crystal  symmetry  system  functional  remark  result  lab value
strontium manganese silicide SrMnSi  P4/nmm  -  r²SCAN+rVV10  -  largest atomic moment 3.42 μB; magnetisation 0.00 T; size of the spin polarisation at Fermi level 0.00 %; lead of parallel spins over the best other order -8.9 meV per magnetic atom  -
Mg2Cd2OF6  Fd-3m  -  HSE06  -  theoretical band gap 4.4 eV  -
titanium tantalum silicide TiTa₃Si₂  Cmmm  -  r2SCAN  -  theoretical band gap 0.0 eV  -
Pd₉Au₂Hg₂InSb₂  Cmmm  -  r2SCAN  -  bulk modulus 133 GPa  -
inverse spinel NiGa₂O₄  Imma  -  r²SCAN+U (on a learned potential's structures, which DFT didn't relax again where its forces were small, with any size correction from that potential's own relaxations)  -  migration barrier for O by vacancies along the easiest path 1.24 eV  -
Hg2Cd2TeSe3  C2  -  r²SCAN+rVV10  -  shear modulus 13 GPa; Young's modulus 37 GPa  -
Sn₄SbTe₂  R3m  -  r2SCAN  -  density 6.16 g/cm³; energy above competing phases 38 meV/atom; cohesive energy 2.99 eV/atom; states at Fermi level 0.35 per eV per atom  -
SrTa2O6  Pbcn  -  r2SCAN  -  bulk modulus 108 GPa  -
ReTe2  P-1  -  r²SCAN+rVV10  -  formation energy -0.1 eV/atom  -
K₂CuAsS₄  I4̄  -  HSE06  -  theoretical band gap 2.6 eV  -
sodium calcium tantalum nitride NaCaTa₂N₄  R3̄m  -  PBEsol  -  shear modulus 118 GPa; Young's modulus 286 GPa  -
promethium aluminum nitride Pm₈Al₃N₆  P3̄m1  Vac_Al[0] defect, Al-rich conditions  r2SCAN  -  formation energy 1.1 eV  -
AcO  P-3m1  -  r²SCAN+rVV10  the magnetic order is undecided  largest atomic moment 0.03 μB; magnetisation 0.03 T; size of the spin polarisation at Fermi level 25 %  -
Ga₅GeBiAs₃  Cm  (010) surface plane  r2SCAN  -  work function 4.8 eV  -
Ba8SnO6  I4/mmm  -  HSE06  -  theoretical least direct gap 0.33 eV  -
NaLiMgSiTe4  P21/c  -  HSE06  -  theoretical band gap 2.4 eV  -
Ni3Pt2Ag2  R-3m  (0001) surface, slab: large  RPBE  -  adsorption energy of O by RPBE 2.46 eV; adsorption energy of OOH by RPBE 4.40 eV; adsorption energy of O less that of OOH by RPBE -1.94 eV  -
Li₂In₅As₃Te₄  Cmc2₁  -  HSE06  -  theoretical band gap 1.1 eV  -
Lu₇MgAl₇SiO₂₄  P1  -  r2SCAN  -  formation energy -3.5 eV/atom  -
Nb3S4  P63/m  (12-30) surface  r2SCAN  -  surface energy 0.9 J/m2  -
cesium scandium oxide CsSc₃O₅  Cmcm  -  r2SCAN  -  mean surface energy of the equilibrium shape 0.47 J/m²; share of the equilibrium shape on its main form of face 62 %; flatness of the equilibrium shape 3.16; elongation of the equilibrium shape 1.71; sphericity of the equilibrium shape 0.65; formation energy of a 5 nm particle -3.329 eV per atom  -
strontium calcium chromium oxide Sr₂CaCrO₆  P2₁/c  -  r²SCAN+U  -  net magnetic moment 0.0 μB/atom  -
CdInAsTe  Pmn2₁  -  r2SCAN  -  density 5.64 g/cm³; energy above competing phases 28 meV/atom; cohesive energy 2.60 eV/atom  -
intermetallic Au₂HfIn  Fm3̄m  -  r2SCAN  -  density 14.93 g/cm³; energy above competing phases 66 meV/atom; cohesive energy 4.34 eV/atom; states at Fermi level 0.27 per eV per atom  -
Ti₃CN  P3₁12  -  r2SCAN  -  formation energy -1.3 eV/atom  -
indium tungsten nitride In₂W₃N₆  P6₃22  -  r2SCAN  -  net magnetic moment 0.0 μB/atom  -
thallium lutetium oxide TlLuO₂  R3̄m  -  r2SCAN  -  volume 16 Å³/atom  -
intermetallic Re₅IrAl₇  I4mm  (001) surface plane  PBEsol  -  surface energy 1.8 J/m2  -
lithium aluminum antimonide Li₃AlSb₂  Cmce  -  r²SCAN+rVV10  -  formation energy -0.6 eV/atom  -
scandium iridium boride ScIr₃B  Pm3̄m  -  PBEsol  -  volume 14 Å³/atom  volume 12.79 Å³/atom (diffraction)
Ag12Cd12Ga11CmTe36  Cm  -  r²SCAN+rVV10  the magnetic order is undecided  largest atomic moment 6.81 μB; magnetisation 0.04 T; lead of parallel spins over the best other order 0.0 meV per magnetic atom  -
Nb3Ru  P4/mmm  -  r2SCAN  -  shear modulus 80 GPa; Young's modulus 212 GPa  -